Simulation summary

- HgAlN3O6 (R3): hybrid DFT (HSE06) calculated lowest direct bandgap 4.269 eV, hole effective mass m_h* harmonically averaged over directions 3.586 mₑ
- C10H20N6NiO8S2 (P-1), at 2 GPa: HSE06+D3(BJ) (remark: doubtful: the cell isn't fully relaxed) average volume per atom 8.3 Å^3/atom [measured: C10H20N6NiO8S2 (P-1) at ambient pressure: volume = 9.36 Å³/atom (293 K, diffraction)]
- AlPdAg2Sc4 (R-3m): SevenNet-0 (machine-learned potential) incompressibility 80 GPa
- GaFeRbF6 (P312): DFT (PBEsol) max. atomic spin moment m_s 3.529 Bohr magnetons
- TeAsBr (P3m1): rev-vdW-DF2 electron band mass 0.22 mₑ
- Mg2ZrTiO6 (R3), +1.2% biaxial strain in the (11-20) plane: rigid-ion Morse (force field) energy relative to the unstrained structure 3.322 meV/atom, direction-averaged in-plane stress σ_ip (positive for tension) 3.949 GPa
- ZnCdMg2S4 (Cm), ordered Cm structure: DFT (PBEsol) (remark: doubtful: it relaxed to a cell whose proportions differ from the given one's by over 8%) average volume per atom 22.1 Å^3/atom
- AuTi (Pm-3m), using the WAu cell parameters: DFT (r2SCAN) (remark: doubtful) near-Fermi-level density of states (DOS, window half-width ≈ 0.2 eV) 0.778 states/eV per atom
- SnPb4Se5 (R-3m), 1.5 GPa: DFT (PBEsol) average volume per atom 27.3 Å^3/atom
- W3TaC2N2 (Cm): DFT (r2SCAN) near-Fermi-level density of states (DOS, window half-width ≈ 0.2 eV) 0.211 states/eV per atom
- YGa2AlN4 (I-4): DFT (PBEsol) hole effective mass m_h* harmonically averaged over directions 1.734 mₑ, VRH shear modulus G 58.49 GPa, E_VRH 156.8 GPa, single-crystal elastic constant C11 224.9 GPa, single-crystal elastic constant C12 132.7 GPa
- Ga2Al6P6BiSb (Cm): DFT (PBEsol) average volume per atom 22.6 Å^3/atom
- C10H8Br2F2Sb2Ni (P-1): DFT (LDA) net magnetic moment μ 0.00 μB/atom
- PbCo7 (I4/mmm): optB86b-vdW net magnetic moment μ 1.16 μB/atom
- W2CoIr (Pmma), -1.5% biaxial strain in the (010) plane: DFT (r2SCAN) near-Fermi-level density of states (DOS, window half-width ≈ 0.4 eV) 0.723 states/eV per atom, energy relative to the unstrained structure 13.18 meV/atom, direction-averaged in-plane stress σ_ip (positive for tension) -9.973 GPa
- TaRu4Ge3 (I4/mmm): PET-OMat-S (machine-learned potential) (remark: without LO-TO splitting) highest optical phonon frequency at Γ 243 1/cm